{"compound": "Cr1 N2 Ta1", "space_group": "Cm, monoclinic", "system": "in the unit cell of CrMoN2", "method": "AM05", "magnetic moment [μB/atom]": 0.08}
{"compound": "gamma-CoV2O6", "space_group": "P-1", "expt.": "saturation moment per atom = 0.3222 μB (powder, in a saturating field, 2 K, magnetisation isotherm)", "method": "PBE+U", "magnetic moment [μB/atom]": 0.11}
{"compound": "Cu7Co", "space_group": "Pmmm", "system": "on the lattice of Fe7Co", "method": "vdW-DF-C09", "magnetic moment [μB/atom]": 0.17}
{"compound": "Co1 O7 V2 Zn1", "space_group": "C2, monoclinic", "method": "PBE+U", "magnetic moment [μB/atom]": 0.00}